Computed values

We ran SevenNet-0+D3(BJ) (machine-learned potential) on Al$_4$S$_2$SeTe (P3m1) and found that its bulk elastic modulus is 26 GPa.

We ran r²SCAN on AgF$_3$Hg$_2$ (P$\bar{3}$m1) and found that its mean density of states in a window of roughly ±0.2 eV centred on E$_F$ is 0.229 states/eV per atom.

We ran MACE-MPA-0 (machine-learned potential) on Co4Cu3Al7 (P3m1) (-0.8% uniaxial strain along [11-20]) and found that its V/N is 13.0 Å3/atom.

When Ru2FeNi (C2/m) (-1.2% isotropic strain within the (001) plane) is calculated with MACE-MPA-0 (machine-learned potential), the V/N is 12.6 Å3/atom.

We ran GGA-PBEsol on Al$_8$BC$_5$ (R$\bar{3}$m) (uniaxially strained by +0.8% along [0001]) and found that its ⟨ε$_⊥$⟩ is -0.139 %.

We ran rev-vdW-DF2 on Ti4SSeTe6 (Pm) and found that its average nearest-neighbor distance at the 6-coordinate Ti site is 2.721 Å.

When SnGeSi (P-3m1) (-2.25% uniaxial strain along [11-20], other dimensions held) is calculated with GGA-PBEsol, the calculated band-gap energy is 0.00 eV.

We ran LDA on Hf$_3$N$_2$Zr (Imma) (remark: doubtful: it includes the strain energy of another functional's geometry) and found that its energy relative to the ordered Amm2 structure is 2.201 meV/atom.

We ran LDA on SSiZr (P4/nmm) (remark: doubtful) and found that its Hill-averaged shear modulus G$_H$ is 101.3 GPa, its polycrystalline Young's modulus (Hill) is 247.8 GPa, its c$_{11}$ is 285.9 GPa, its c$_{12}$ is 89.79 GPa, its c$_{13}$ is 84.82 GPa and its c$_{33}$ is 253.9 GPa.

We ran HSE06@PBE on Al$_3$GaN$_4$ (Cm) (-2.25% (001) biaxial strain, out-of-plane dimension fixed) and found that its calculated band-gap energy is 5.25 eV. Experiment gives Al0.75Ga0.25N (alloy, wurtzite, P63mc) a band gap of 5.25 eV (film, 300 K, deep-UV photoluminescence).

When B$_6$N$_5$P (P$\bar{6}$m2) is calculated with GFN1-xTB (tight binding), the V/N is 10.1 Å3/atom.

We ran GGA-PBEsol on CaLiP (P$\bar{6}$2m) and found that its calculated band-gap energy is 1.28 eV.